Computed values

Au1 Bi2 Mn2 Ni1 in R3m by WC => total magnetic moment per atom 1.50 μ_B/atom
Ba4ZrTiSn2O12 in I4/mmm, +2% biaxial strain in the (100) plane by PBEsol => c 16.72 Å, ρ 6.510 g cm⁻³, mean nearest-neighbour distance 2.212 Å, minimum first-shell distance around Ti 2.004 Å, maximum distance from Ti to its first-shell neighbors 2.023 Å, εzz (z normal to the (100) plane) -1.225 %
Hf2 O10 Zr3 in R-3m by SevenNet-0 (machine-learned potential) => average volume per atom 11.2 Å³ per atom
In1 N2 Sc1 in P3m1 by GW (G0W0@PBE) => calculated band gap 2.15 eV
Co1 Cu1 Ti2 in P4/mmm, biaxially strained by +2% in the (100) plane by EAM (force field) => average volume per atom 14.6 Å³ per atom
Hf1 O6 Sn1 Sr2 in I4/m by PBE0 => calculated min. direct gap 6.716 eV
Al1 Ga1 P1 Sb1 in P3m1 by SevenNet-0 (machine-learned potential) => isotropic shear modulus μ (Hill approximation) 21.48 GPa, Hill-averaged Young's modulus 57.63 GPa, C11 87.47 GPa, C12 44.83 GPa, C13 42.58 GPa, C33 114.1 GPa
scandium aluminate in R32, biaxially strained by +1% in the (0001) plane by PBE => average volume per atom 10.5 Å³ per atom; vs lab value: unstrained ScAlO3 (Pnma): volume 9.30 Å³/atom (283 K, diffraction)
C2 Pb1 Si1 in I-42d by PBE => B0 143 GPa
wurtzite aluminum arsenide in P63mc, biaxially strained by -1% in the (10-10) plane by GFN1-xTB (tight binding) => strain energy per atom 1.615 meV per atom, average in-plane normal stress (+ tensile, − compressive) -1.200 GPa
Li2 Nb3 S6 Te1 in Amm2 by LDA => average volume per atom 18.9 Å³ per atom
Nb1 O5 Ta1 in Pmc21, biaxially strained by -0.75% in the (001) plane by PBE => calculated min. direct gap 2.762 eV
Cu3Au-type FeAu3 by PBE (remark: not the ground state) => total magnetic moment per atom 0.78 μ_B/atom; vs lab value: FeAu3 (alloy, Fm-3m): saturation moment per atom 0.725 μB
3C-silicon carbide in F-43m, biaxially strained by +0.75% in the (110) plane by PBE+D3(BJ) => strain energy per atom 2.041 meV per atom, average in-plane normal stress (+ tensile, − compressive) 4.193 GPa
Ba3 Si4 in P42/mnm, biaxially strained by +1.5% in the (110) plane by PBEsol => unit-cell edge length a 8.415 Å, c 11.98 Å, ρ 4.107 g cm⁻³, mean nearest-neighbour distance 2.822 Å, minimum first-shell distance around Si 2.420 Å, maximum distance from Si to its first-shell neighbors 2.444 Å; vs lab value: unstrained Ba3 Si4 (P42/mnm): a = 8.523, c = 11.832 Å
As4 C1 Zr4 in I4/mmm, (001) in-plane biaxial strain of -3.6%, no out-of-plane cell relaxation by PBEsol (remark: without LO-TO splitting) => top zone-centre optical mode 478 cm^-1
Ca3H2I4 in I4/mmm, at 6 GPa by PET-MAD-S 1.6 (machine-learned potential) => average volume per atom 30.4 Å³ per atom
GeSi3O8 in Cmmm by PBEsol => ΔHf -2.55 eV/atom
Co1 Ge6 Ni1 Ru1 in Imm2, cell parameters taken from RuCoNiSi6 by PBEsol => D(E) averaged from about 0.2 eV below to about 0.2 eV above EF 0.353 states/eV per atom
zircon-type ScPO4 in I41/amd by PET-OMAD-S (machine-learned potential) => softest optical mode frequency at q = 0 (negative if unstable) 118.8 cm^-1
α-quartz silica in P3221, +2% uniaxial deformation along [0001] by AM05 => strain energy per atom 1.623 meV per atom, uniaxial stress (tension positive) 2.099 GPa
S5 Se1 Ti6 in P-6m2, biaxially strained by +0.75% in the (0001) plane by PET-OMat-S (machine-learned potential) => strain energy per atom 0.915 meV per atom, average in-plane normal stress (+ tensile, − compressive) 1.240 GPa
wolframite-type MnReO4 by PBE+U => largest atomic spin magnetic moment 4.560 μ_B
cubic perovskite barium zirconate, biaxially strained by +2.4% in the (110) plane by PW91 => calculated band gap 2.90 eV; vs lab value: unstrained BaZrO3 (cubic perovskite, Pm-3m): band gap 5.3 eV
Si3 Ti1 V4 in I4/mcm, biaxially strained by +2.4% in the (001) plane by LDA => average volume per atom 13.1 Å³ per atom
N1 Sb1 Si1 Sn1 in P3m1, under 4 GPa pressure by rev-vdW-DF2 => unit-cell edge length a 3.661 Å, c 7.768 Å, ρ 5.205 g cm⁻³, mean nearest-neighbour distance 2.093 Å, minimum first-shell distance around Sn 2.341 Å, maximum distance from Sn to its first-shell neighbors 2.341 Å
1T-chromium diselenide by rVV10 => average volume per atom 20.9 Å³ per atom
Li6 N1 Sb1 in P-6m2 by SCAN => calculated min. direct gap 0.730 eV
rock-salt ZrC in Fm-3m by rev-vdW-DF2 => ΔHf -1.00 eV/atom; vs lab value: formation enthalpy -47.7 kcal/mol (cubic)
O6 Si2 Zr1 in C222, biaxially strained by -1.5% in the (100) plane by PBEsol => conduction-band effective mass 0.58 m_0
RbFeTe2 in C2/c, +0.75% biaxial strain in the (100) plane by PET-OMat-S (machine-learned potential) => average volume per atom 35.8 Å³ per atom
HfO2 in I4/m by SevenNet-0 (machine-learned potential) (remark: doubtful) => average volume per atom 14.7 Å³ per atom; vs lab value: HfO2 (P21/c): volume 11.53 Å³/atom (diffraction)